Task: estimate the rSCAN result for AuInSb (space group P4/nmm, no. 129) (remark: doubtful).
Answer: DOS near E$_F$ (about ±0.2 eV) 0.336 states/eV per atom

Q: What does PBEsol give for w-BN (space group P63mc) (at 9 GPa) (remark: without LO-TO splitting)?
A: The highest Γ-point phonon frequency is 1133 cm⁻¹.
Experimentally, BN (hexagonal, AA' stacking, P63/mmc) at ambient pressure has a highest zone-centre phonon of 1366 cm⁻¹ (Raman spectroscopy).

Task: estimate the PBEsol result for TiAlRu2 (space group P4/mmm) (remark: without LO-TO splitting).
Answer: highest Γ-point phonon frequency 369 cm⁻¹

Q: What does LAK give for TiTaSi$_2$ (space group P4/mmm, no. 123) (on the lattice of TiTaAl2) (remark: doubtful)?
A: The Fermi-surface average of v$_F$ is 4.707 10⁵ m/s.

Task: estimate the PBEsol result for L11 PtCu (space group R$\bar{3}$m, no. 166) (at 10 GPa).
Answer: Fermi-surface average of v$_F$ 7.704 10⁵ m/s, intraband plasma frequency ω$_p$ (isotropic average) 7.267 eV, ω$_p$ (basal plane) 8.118 eV, orientation-averaged ρλ product 7.888 10⁻¹⁶ Ω m², (ρλ)_ab 6.456 10⁻¹⁶ Ω m² and out-of-plane (c-axis) ρλ product 14.18 10⁻¹⁶ Ω m²

Task: estimate the GW (G0W0 from PBE) result for alpha-magnesium hydride (-0.5% uniaxial strain along [110]).
Answer: calculated direct band gap 6.703 eV

Q: What does PBEsol give for wurtzite indium(III) arsenide (remark: without LO-TO splitting)?
A: The highest Γ-point phonon frequency is 211 cm⁻¹.
When InAs (P63mc) is measured, the highest zone-centre phonon is 217.2 cm⁻¹ (nanostructure, 78 K, Raman scattering).

Task: estimate the LDA result for gold (space group Fm$\bar{3}$m, no. 225).
Answer: K$_0$ 193 GPa
Measurements on it find a bulk modulus of 167 GPa (fcc, commercial purity).

Q: What does PBEsol give for CsCl-type ZrRu (at 4 GPa)?
A: The DOS near E$_F$ (about ±0.2 eV) is 0.304 states/eV per atom, the Fermi-surface average of v$_F$ is 7.159 10⁵ m/s, the intraband plasma frequency ω$_p$ (isotropic average) is 5.123 eV and the orientation-averaged ρλ product is 14.97 10⁻¹⁶ Ω m².

Task: estimate the LDA result for SrAgP (space group P6$_3$/mmc, no. 194).
Answer: softest optical mode frequency at q = 0 (negative if unstable) 80.86 cm⁻¹

Q: What does PBEsol give for rubidium antimonide (space group P6$_3$/mmc, no. 194) (on the lattice of K3Sb)?
A: The mean nearest-neighbour (NN) spacing is 3.512 angstrom and the mean first-shell distance at the Rb site is 3.819 angstrom.

Q: What does PBEsol give for C15 HfW$_2$ (space group Fd$\bar{3}$m, no. 227) (remark: without LO-TO splitting)?
A: The highest Γ-point phonon frequency is 276 cm⁻¹.